Computed values

Within hybrid DFT (HSE06), monoclinic Gd₂MoO₆ is found to have a calculated least direct gap of 3.41 eV. Measurements on Gd2MoO6 (C2/c) find a band gap of 3.28 eV (powder, absorption edge from reflection spectrum).
Ag₂HgSiSe₃S in Cm, no. 8 was studied in r2SCAN+rVV10, where its formation energy equals -0.3 eV per atom.
SmAuIn in P-62m, no. 189 was studied in DFT (r2SCAN), where its shear modulus equals 38 GPa and its Young's modulus equals 99 GPa.
Within DFT (r2SCAN), Sc₄In₂O in I4/mmm, no. 139 is found to have a bulk modulus of 83 GPa.
Within DFT (r2SCAN), a (112)-oriented surface of CaLa₂S₄ in I-42d, no. 122 is found to have a surface energy of 0.7 J/m².
Within hybrid DFT (HSE06), HgCd3Te4 in P-43m is found to have a calculated least direct gap of 1.12 eV and a calculated band gap with spin-orbit coupling of 0.82 eV. Experiment gives Cd0.75Hg0.25Te (alloy, F-43m) an optical gap of 1.03 eV (film, electrodeposited, annealed at 300 C, optical absorption).
ScMg₂In₃ in Cmmm, no. 65 was studied in DFT (r2SCAN), where its formation energy equals -0.3 eV per atom.
Within DFT (r2SCAN), a (1-10)-oriented surface of Ag₁₆ScGa₁₅Se₂₄S₈ in P1, no. 1 is found to have a surface energy of 0.4 J/m².